HSE predicts that sodium gallium phosphide (NaGaP) in #12 has a volume of 21.5 Å^3/atom.

r²SCAN gives Cu72Si23Bi in #187 a volume of 11.8 Å^3/atom.

r²SCAN gives CuGeAsTe in R3m a volume of 24.5 Å^3/atom.

r²SCAN predicts that Y27ZnB53 in P-6m2 has a volume of 12.3 Å^3/atom.

r²SCAN gives arsenopyrite-type RuSbTe in P21/c a volume of 22.3 Å^3/atom.

r²SCAN gives the Pt-Ag-Cd compound Pt9Ag17Cd in #160 (no spin) a volume of 16.4 Å^3/atom.

r2SCAN+rVV10 predicts that europium telluride (Eu2Te5) in #63 has a volume of 31.1 Å^3/atom.

r²SCAN predicts that nickel ruthenium phosphide (NiRu3P2) in #26 has a volume of 12.6 Å^3/atom.

r2SCAN+U predicts that thallium manganese fluoride (Tl2Mn3F8) in #65 has a volume of 15.0 Å^3/atom.

r²SCAN gives nickel zinc silicide (Ni5Zn2Si) in #65 a volume of 11.1 Å^3/atom.

r2SCAN+rVV10 gives niobium selenide (Nb5Se2) in #139 a volume of 18.9 Å^3/atom.

HSE predicts that ScCrTeO6 in #163 has a volume of 11.1 Å^3/atom.

Experiment gives P (Cmce) a volume of 19.03 Å³/atom (293 K, diffraction). vdW-DF3-opt2 predicts that A7 phosphorus has a volume of 16.0 Å^3/atom.

r2SCAN+D4 predicts that La2PI2 in #164 has a volume of 35.8 Å^3/atom.

r²SCAN predicts that yttrium manganese silicide (Y20MnSi11) in #38 has a volume of 24.9 Å^3/atom.

r²SCAN gives strontium lanthanum silver sulfide (SrLaAgS3) in #12 a volume of 25.1 Å^3/atom.